Task: estimate the PBEsol result for AlAsS4 (space group I-4).
Answer: elastic constant C33 35.76 GPa, elastic constant C44 23.02 GPa, Poisson's ratio (Hill) 0.233, polycrystalline P-wave velocity 3.709 km s⁻¹, polycrystalline transverse sound velocity 2.190 km s⁻¹ and θD from the mean sound velocity 252.8 K

Q: What does PBEsol+D3(BJ) give for BiH3 (space group Ama2)?
A: The volume is 15.2 Å³/atom.

Q: What does HSE06 give for In2Ga2Te3S (space group Cm) (remark: doubtful: the cells may differ in a second way, such as a distortion that only some of them made, so their differences needn't come from the stated change)?
A: The calculated band gap is 0.47 eV.

Task: estimate the SOGGA result for BaLaPt (space group P4/nmm).
Answer: E_form -0.63 eV/atom

Task: estimate the r2SCAN result for In2Al3P5 (space group R3m) (+0.75% biaxial strain in the (10-10) plane).
Answer: harmonic average of the effective mass of holes over crystal directions 0.348 mₑ, strain-induced change in total energy 1.240 meV per atom and average in-plane normal stress (+ tensile, − compressive) 1.179 GPa

Task: estimate the PBEsol result for 4H-GeC (-3% uniaxial strain along [0001]).
Answer: softest optical mode frequency at q = 0 (negative if unstable) 116.9 cm⁻¹, mean clamped-ion dielectric constant 7.890, isotropically averaged refractive index n(λ → ∞) 2.809 and birefringence (ne − no) -0.036

Task: estimate the MACE-MPA-0 (machine-learned potential) result for Ru2NiCuAl2 (space group P4mm).
Answer: volume 12.9 Å³/atom

Task: estimate the B3LYP result for Al4Te4BrClI2 (space group P1).
Answer: calculated band gap 3.11 eV

Q: What does PBEsol give for La4MgIn3 (space group R-3m)?
A: The calculated band gap is 0.00 eV.

Task: estimate the r2SCAN result for TaMo6 (space group Fmmm).
Answer: calculated band gap 0.00 eV

Task: estimate the DD-r²SCANH result for fluorite CaF2.
Answer: calculated minimum direct energy gap 12.97 eV
As measured, it has a smallest direct gap of 12.1 eV (far-UV reflectance).

Task: estimate the r2SCAN result for HfCuGa (space group P-62m).
Answer: volume 15.8 Å³/atom

Q: What does r2SCAN give for HgZr2Mo (space group P4/mmm)?
A: The calculated band gap is 0.00 eV.

Task: estimate the HSE06 result for PtNi3O6 (space group R3) (remark: not the ground state; doubtful: it includes the strain energy of another functional's geometry).
Answer: E_form -0.98 eV/atom

Q: What does r2SCAN give for Ta2Si3 (space group C2/m)?
A: The density is 9.899 g/cm3, the nearest-neighbor distance averaged over all atoms is 2.578 Å, the cell parameter a is 8.953 Å, the b is 3.540 Å, the lattice constant c is 6.311 Å and the interaxial angle β in the conventional cell is 131.5 °.

Q: What does HSE06 give for Si3Ge2Sn (space group I-4m2)?
A: The calculated band gap is 0.75 eV.

Task: estimate the r²SCAN+SOC result for Sc5GeSeS4 (space group C2/m) (+3.6% biaxial strain in the (010) plane).
Answer: calculated band gap 0.00 eV

Q: What does PBEsol give for Pb2BiTaO6 (space group C2/m) (-3% biaxial strain in the (100) plane, other dimensions held)?
A: The nearest-neighbor distance averaged over all atoms is 2.103 Å, the shortest center-to-vertex distance in the Pb coordination polyhedron is 2.464 Å and the longest Pb–neighbour distance in the first coordination sphere is 2.523 Å.

Q: What does SCAN+rVV10 give for Y4AuHg (space group P4/mmm)?
A: The E_form is -0.61 eV/atom.

Task: estimate the r2SCAN result for V6AlGa (space group Amm2).
Answer: density of electronic states g(E) within roughly 0.2 eV on either side of the Fermi level 0.652 states/eV per atom

Task: estimate the PBEsol result for Ti3MoAl2 (space group P4/mmm) (at 8 GPa).
Answer: density of electronic states g(E) within roughly 0.2 eV on either side of the Fermi level 0.634 states/eV per atom

Task: estimate the r2SCAN result for ScMo2AlIn3 (space group Cmmm) (Cmmm order with 25% unlike pairs).
Answer: density of electronic states g(E) within roughly 0.4 eV on either side of the Fermi level 0.531 states/eV per atom and total energy with respect to the Fmm2-ordered phase -11.78 meV per atom

Task: estimate the HSE12s result for Cd3S2Se (space group R3m).
Answer: calculated band gap 1.80 eV

Task: estimate the r2SCAN result for C2N4O4S3 (space group C2/c) (remark: doubtful: it includes the strain energy of another functional's geometry).
Answer: E_form 0.21 eV/atom